Simulation summary

formula; space group; case; theory; remark; result; experiment
As1 Mg1 Na1 O4; #82; -; r2SCAN+D3(BJ)-ATM; doubtful; hole effective mass (harmonic mean over directions) 5.831 m_e; -
C1 Hf1 N2 Ta2; #107; -; DFT-HSE06; -; volume per atom 11.1 A^3/atom; -
Br2 Cd1 F1 Tl1; #11; -; r2SCAN+rVV10; -; volume per atom 26.7 A^3/atom; -
Cd3 Se4 Zn1; #38; +2.4% shear strain between [010] and [100]; DFT-r2SCAN; -; min. optical phonon freq. at Γ (imag. as negative) 33.80 cm-1; -
Al2 Ca1 Ni1 Pt2; #65; -; DFT-HSE06; -; "density of electronic states g(E) within roughly 0.4 eV on either side of the Fermi level 0.229 states/eV per atom; arithmetic mean of the Voigt and Reuss shear moduli 79.91 GPa; Young's modulus (Voigt–Reuss–Hill average) 199.8 GPa; highest phonon frequency at q = 0 for the cell used in the calculation 380.6 cm-1; mixing enthalpy with respect to P6/mmm CaNi3Al2 and P6/mmm CaPt3Al2 -40.11 meV/atom; Voigt-Reuss-Hill Poisson ratio ν_VRH 0.250"; -
Au1 La2 Li1 O2 Te2; #115; -; HISS; -; K_0 67 GPa; -
Be4 O7 Te1; #216; -; GW (G0W0 from HSE06); -; calculated band gap 5.17 eV; -
Be1 Hg2 Mg1 Te4; #82; -; DFT-PBEsol; -; K_0 44 GPa; -
Ge2 N2 O1; #36; +3% uniaxial strain along [010]; MACE-MPA-0 (machine-learned potential); -; volume per atom 14.4 A^3/atom; unstrained Ge2 N2 O1 (Cmc21): volume = 13.68 Å³/atom (diffraction)
Cl6 Li1 Rb2 Sb1; #225; -; evGW0@r2SCAN; -; calculated E_g^dir 5.494 eV; -
La2 Rh1; #166; -0.8% biaxial strain in the (0001) plane; DFT-HSE06; -; min. optical phonon freq. at Γ (imag. as negative) 68.05 cm-1; -
Ba3 S4 Sn1; #25; -; DFT-PBEsol; doubtful; "mean high-frequency relative permittivity 7.094; directionally averaged long-wavelength refractive index 2.663"; -